According to Stillinger-Weber (force field), HgCd2S2Te (P3m1, trigonal) has a cell volume per atom of 27.6 Å³ per atom.
At the PBEsol level, Ti3Ag3Ni2 (R-3m, rhombohedral) shows a density of states within about 0.2 eV of the Fermi energy of 1.148 states/eV per atom.
According to r²SCAN, Hg6S5Te (C2, monoclinic) has a cell volume per atom of 27.4 Å³ per atom.
At the OFR2 level, Y4BiSb3 (Cmmm, orthorhombic) (at 4 GPa) shows a density of states within about 0.2 eV of the Fermi energy of 0.127 states/eV per atom.
According to rVV10, C4H5ClN2O4 (P21/c, monoclinic) (at 3 GPa) has a cell volume per atom of 9.0 Å³ per atom. In experiments on C4H5ClN2O4 (P21/c) at ambient pressure, the volume is 10.63 Å³/atom (294 K, diffraction).
At the PBEsol+DMFT level, Mn2HgGa (P4/mmm, tetragonal) (constrained to the Mn2ZnGa lattice) shows a maximum dynamically screened moment of a d shell in the paramagnetic state of 2.569 μB and a largest instantaneous d-shell magnetic moment of 2.969 μB.
At the SevenNet-l3i5+D3(BJ) (machine-learned potential) level, ThOI2 (R3m, rhombohedral) (remark: without LO-TO splitting) shows a highest Γ-point phonon frequency of 290 1/cm.
According to PBEsol, Fe3Pt2Pd5 (P4/mmm, tetragonal) has a magnetic moment of 1.09 Bohr magnetons per atom.
At the PBEsol level, SrIrAlO6 (P-31c) shows a calculated band-gap energy of 0.00 eV.
At the r2SCAN+D3(BJ) level, PbH3BrClF (Pnma) (at 4 GPa) shows a cell volume per atom of 15.7 Å³ per atom.
According to PET-MAD-S 1.6 (machine-learned potential), CuInSn (F-43m) has an arithmetic mean of the Voigt and Reuss shear moduli of 22.73 GPa, a Hill-averaged Young's modulus of 60.95 GPa, an elastic stiffness coefficient c11 of 102.3 GPa, an elastic stiffness coefficient c12 of 44.45 GPa, an elastic stiffness coefficient c44 of 19.34 GPa and a Hill-averaged Poisson ratio of 0.341.
According to AM05, VNi7Ge2 (I4/mmm, tetragonal) (at 4 GPa) has a cell volume per atom of 11.9 Å³ per atom.